Calculated properties

1. crystalline borazine (BNH2), at 1.5 GPa: r2SCAN+D3(BJ) (remark: without LO-TO splitting) highest optical phonon frequency at Γ 3602 cm^-1; vs experiment: BNH2 (P43212) at ambient pressure: highest zone-centre phonon 3442 cm⁻¹ (105 K, ATR infrared spectroscopy)
2. monoclinic CBr4 (No. 15), at 8 GPa: PET-OMAD-S+D3(BJ) (machine-learned potential) (remark: without LO-TO splitting) highest optical phonon frequency at Γ 671 cm^-1
3. C10H12O8 (P-1): rVV10 (remark: without LO-TO splitting) highest optical phonon frequency at Γ 3125 cm^-1
4. Mg4MnSe4Te (No. 82): PBEsol (remark: without LO-TO splitting) highest optical phonon frequency at Γ 282 cm^-1
5. intermetallic Co4Ni3 (No. 139): PBEsol (remark: without LO-TO splitting) highest optical phonon frequency at Γ 286 cm^-1
6. Mg4Bi3SbO14 (No. 12): SevenNet-l3i5 (machine-learned potential) (remark: without LO-TO splitting) highest optical phonon frequency at Γ 740 cm^-1
7. KHBr2 (I4/mcm): MACE-MPA-0 (machine-learned potential) (remark: without LO-TO splitting) highest optical phonon frequency at Γ 709 cm^-1
8. intermetallic MgTaNi2 (No. 123): HSEsol (remark: without LO-TO splitting) highest optical phonon frequency at Γ 274 cm^-1
9. MgCdZn2Te4 (Amm2): PET-MAD-S 1.6 (machine-learned potential) (remark: without LO-TO splitting) highest optical phonon frequency at Γ 273 cm^-1
10. intermetallic TiNi2Ga (No. 123): PBEsol (remark: without LO-TO splitting) highest optical phonon frequency at Γ 304 cm^-1
11. intermetallic U2CoPtPb (No. 26): PET-OMat-S (machine-learned potential) (remark: without LO-TO splitting) highest optical phonon frequency at Γ 149 cm^-1
12. zinc lanthanum sulfide (ZnLa5S8) (No. 82): PET-OMat-S (machine-learned potential) (remark: without LO-TO splitting) highest optical phonon frequency at Γ 281 cm^-1